TaNb3Pt4Si4 (space group Pm) by PET-OMat-S (machine-learned potential) → formation energy -0.81 eV per atom
K2NiF4-type calcium orthogermanate (space group I4/mmm) by SCAN → onset of strong absorption (10 per μm) 5.250 eV, reflectance at 589 nm 10.46 %, refractive index at 589 nm 1.956, extinction coefficient at 589 nm 0.000, refractive index at 193 nm 2.517, extinction coefficient at 193 nm 0.408
Ba2N6IBr (space group Pm) by MS0 (remark: doubtful: it includes the strain energy of another functional's geometry) → formation energy -0.78 eV per atom
SnPbGe4Si10 (space group Amm2), biaxial ε∥ = +1.5%, (010) plane by TASK → hole mass (harmonic mean over directions) 0.158 m_e
BaCa2Sc4O9 (space group R-3m) by r²SCAN → volume 13.9 Å³ per atom
ScGa2N3 (space group Amm2), lattice parameters set to ScAl2N3 values by PBEsol → hole mass (harmonic mean over directions) 0.375 m_e
Fr2NiF6 (space group Fm-3m) by HSE06 → mean electron effective mass 5.01 electron masses
Ti6MoCu (space group Pmmm) by PBEsol (remark: without LO-TO splitting) → highest zone-center phonon frequency 272 cm⁻¹
AgSn (space group Pm-3m) by revTPSS → formation energy 0.02 eV per atom
KBaSb (space group P-62m) by AM05 (remark: without LO-TO splitting) → highest zone-center phonon frequency 155 cm⁻¹
zinc telluride (ZnTe) (space group P63/mmc), initial symmetry P63/mmc by PBEsol → lattice constant a 4.467 Å, lattice constant c 6.454 Å, density 5.746 g/cm³, mean distance to the nearest neighbour 2.579 Å, shortest distance from Zn to another atom 2.579 Å [experiment: ZnTe (F-43m): density 5.636 g/cm³ (300 K)]
Ti4Mo (space group I4/m), uniaxial strain ε = +0.5% along [100] by r²SCAN → lattice constant c 3.205 Å, density 5.670 g/cm³, mean distance to the nearest neighbour 2.660 Å, shortest distance from Mo to its first shell of neighbours 2.644 Å, longest distance from Mo to its first shell of neighbours 2.685 Å, mean transverse strain -0.244 %
delafossite copper gallium oxide, uniaxial strain ε = -0.75% along [11-20] by AM05 → theoretical smallest direct gap 1.631 eV [experiment: unstrained CuGaO2 (Pna21): band gap 1.47 eV (powder, diffuse reflectance absorption edge)]
ScCuAl4Ge2 (space group R-3m) by HSE06 → density of states within about 0.2 eV of the Fermi level 0.152 states/eV per atom
CsRb3Pd2H8 (space group P-4), P = 2 GPa by r²SCAN (remark: doubtful) → hole mass (harmonic mean over directions) 8.039 m_e
SrPd3Ge (space group Imma) by HSE06 → volume 21.0 Å³ per atom
CrMoRu6 (space group P-6m2), uniaxial strain ε = +2% along [11-20] by HSE06 (remark: doubtful: the cell isn't fully relaxed) → theoretical band gap 0.00 eV
Pd2Fe3Co2 (space group Imm2) by MACE-MPA-0 (machine-learned potential) → bulk modulus 157 GPa
VPtGa (space group Cmcm), uniaxial strain ε = -4.5% along [010] by PBEsol → density of states within about 0.4 eV of the Fermi level 0.912 states/eV per atom, largest spin moment on one atom 1.179 μB, uniaxial stress, positive in tension -11.46 GPa
Fe3Ir (space group Immm) by TM → theoretical band gap 0.00 eV
C16H14IN3Se2 (space group P1) by HSE06+D3(BJ) (remark: doubtful) → hole mass (harmonic mean over directions) 3.789 m_e
Hf2Te (space group C2/m), +2% biaxial strain in the (001) plane by r2SCAN+SOC → theoretical band gap 0.00 eV
BaPt2Si (space group Pmmn) by PBEsol → volume 22.4 Å³ per atom
ZrFe5B2 (space group Immm), spins ferromagnetic by LDA → volume 10.3 Å³ per atom
Ga6P3AsSb2 (space group P3m1) by HSE06 → mean electron effective mass 0.10 electron masses
TiMnFePt (space group Pmmm), -2.4% uniaxial strain along [001] by PBEsol → lattice constant a 3.504 Å, lattice constant b 3.877 Å, lattice constant c 3.879 Å, density 11.14 g/cm³, mean distance to the nearest neighbour 2.613 Å, shortest distance from Fe to its first shell of neighbours 2.613 Å
TaNb2Se6H3 (space group Cm), Cm atomic arrangement with 33% mixed pairs by LDA (remark: doubtful: it includes the strain energy of another functional's geometry) → energy relative to the Cm order with 67% unlike pairs 0.525 meV/atom
Ba2SrTi3O9 (space group Cm) by HSE06 → theoretical band gap 3.54 eV
CdHfF6 (space group P-3) by PBEsol → density 5.261 g/cm³, mean distance to the nearest neighbour 2.037 Å, lattice constant a 5.754 Å, lattice constant c 13.37 Å
NbW4Mo (space group C2/m) by RPA@r2SCAN → formation energy -0.05 eV per atom
α-nickel(II) sulfide, biaxial ε∥ = -0.75%, (0001) plane by PBEsol → volume 12.6 Å³ per atom [experiment: unstrained NiS (P63/mmc): volume 13.60 Å³/atom (diffraction)]
Mg3P2O8 (space group Cmce), under biaxial strain of +2% in the (001) plane, other dimensions fixed by PET-MAD-S 1.6 (machine-learned potential) → energy relative to the unstrained cell 6.606 meV/atom, mean in-plane stress, positive in tension 4.969 GPa